Calculated properties

DFT (r2SCAN) run on rhombohedral nickel carbide in R-3c, chlorine-on-carbon substitution (Cl_C), doped with 12.5% chlorine finished: lattice constant a = 4.639 Å, lattice constant c = 12.81 Å, mean distance from the doped site to its 6 nearest neighbours = 2.115 Å, change in volume per atom = 3.824 %
DFT (r2SCAN) run on monoclinic C2GeSi6Sn7 in Pm finished: formation energy = 0.4 eV per atom
DFT (PBEsol) run on trigonal Ba4Ir2O9 in P-3m1, bromine-on-oxygen substitution (Br_O) (5-fold site), 1/18 substitution finished: substitution energy = 1.2 eV
DFT (PBEsol) run on cubic BeSe2 in Pa-3 finished: longitudinal speed of sound in a polycrystal = 5.241 km/s, transverse speed of sound in a polycrystal = 3.123 km/s, elastic Debye temperature = 401.9 K
DFT (r2SCAN) run on Sn4Si3Ge5 in P3m1, neutral Ge vacancy (next to 3 Si and 1 Sn), 36-atom cell, from the pure elements finished: formation energy = 2.0 eV
DFT (r2SCAN) run on monoclinic C4Mo2TiZr (010) surface in C2/m, t_film = 4.6 Å finished: work function = 3.9 eV
DFT (PBEsol) run on VCrFe2 in F-43m, (110) surface, 4.0 Å film finished: net magnetic moment = 0.6 μB per atom
DFT (PBEsol) run on Nb6C3N in R3, B substituting for C (site 1 of 3), 1 in 12 finished: density of states within about 0.4 eV of the Fermi level = 0.443 states/eV per atom
PET-OMat-S (machine-learned potential) run on Hf4Cu4Ge2Si2Bi3Sb in Fmm2 finished: bulk modulus = 89 GPa
DFT (PBEsol) run on orthorhombic GaRu8Si3V4 in Pmmm finished: formation energy = -0.5 eV per atom
hybrid DFT (HSE06) run on tetragonal As4BeCdSn2 (100) surface in I-4, t_film = 8.7 Å finished: electron affinity = 3.9 eV
DFT (PBEsol) run on MgYPd5AsP in P4mm finished: density of states within about 0.4 eV of the Fermi level = 0.299 states/eV per atom, shear modulus (Hill average) = 45.27 GPa, Young's modulus (Hill average) = 122.8 GPa, highest zone-centre vibration of the computed cell = 370.4 cm⁻¹, energy of mixing from MgYPd5P2 and MgYPd5As2 in the P4/mmm structure = 3.169 meV/atom, Poisson's ratio (Hill average) = 0.356
r²SCAN+rVV10 run on cubic cobalt phosphoselenide (001) surface in P213, t_film = 8.3 Å finished: surface energy = 1.4 J/m²
AM05 run on scheelite-type yttrium orthovanadate (101) surface, t_film = 13.7 Å finished: ionization potential = 5.7 eV
hybrid DFT (HSE06) run on monoclinic BeS2Zn in Cm finished: mean electron effective mass = 0.39 electron masses
hybrid DFT (HSE06) run on PdCu in R-3m, (10-10) surface, 9.3 Å film finished: computed band gap = 0.0 eV [measured: bulk PdCu (Pm-3m): band gap = 0 eV (metallic, no gap)]
DFT-LDA run on hexagonal Ca2CuP2Pd in P-6m2, zirconium-on-calcium substitution (Zr_Ca), 1/18 substitution (remark: doubtful) finished: density of states within about 0.4 eV of the Fermi level = 0.292 states/eV per atom
hybrid DFT (HSE06) run on orthorhombic Al2LaPt3 (110) surface in Cmcm, t_film = 19.0 Å finished: computed band gap = 0.0 eV
DFT (r2SCAN) run on YAuBi2 in P4/nmm, (100) surface, 9.2 Å film finished: work function = 3.9 eV
DFT (PBEsol) run on hexagonal BiInO2 (10-10) surface in P63/mmc, t_film = 8.7 Å finished: surface energy = 0.7 J/m²
rVV10 run on monoclinic GeTe6Ti in C2/m finished: computed band gap = 0.2 eV
DFT (PBEsol) run on Sc5BiSb3Te in Cm finished: formation energy = -1.0 eV per atom
DFT (PBEsol) run on antifluorite Mg2Ge in Fm-3m, Sn substituting for Mg, 1 in 32 finished: computed gap between filled and empty levels = 0.000 eV
DFT-LDA run on CdSbI in P21/m, sheet, 2 layers (remark: doubtful: the gap is so narrow that the bands may be crossed or inverted) finished: computed smallest direct gap = 0.068 eV